Simulation summary

| Crystal | Symmetry | Theory | Volume [Å³/atom] | experiment |
|---|---|---|---|---|
| CsF₆NaSi | F-43m, no. 216 | r²SCAN0 | 16.1 | - |
| ScMn3FeIr5 | I41md | DFT (r2SCAN) | 14.2 | - |
| β1-F₆K₂Th | - | r²SCAN+rVV10 | 15.5 | - |
| CoCuO₆Te₂ | P2₁/c, no. 14 | DFT (r2SCAN) | 12.1 | - |
| bismuth oxide iodide (BiOI) | P4/nmm, no. 129 | hybrid DFT (HSE06) | 26.6 | volume 24.34 Å³/atom (295 K, diffraction) |
| strontium tungstate (SrWO₄) | Cmcm, no. 63 | DFT (PBE) | 17.4 | - |
| Al₂O₆SrTh | Pmma, no. 51 | DFT (r2SCAN) | 10.8 | - |
| NaHF(BF4) | Cc | DFT (r2SCAN) | 11.7 | - |
| CsN₂V | C2/c, no. 15 | r²SCAN+rVV10 | 22.1 | - |
| anti-Ruddlesden–Popper Bi₂Ca₄O | - | hybrid DFT (HSE06) | 26.6 | - |
| aluminum thallium sulfate (TlAl(SO₄)₂) | P-3m1, no. 164 | DFT (r2SCAN) | 14.4 | - |
| FeK₄O₃ | R3, no. 146 | r²SCAN+rVV10 | 20.0 | - |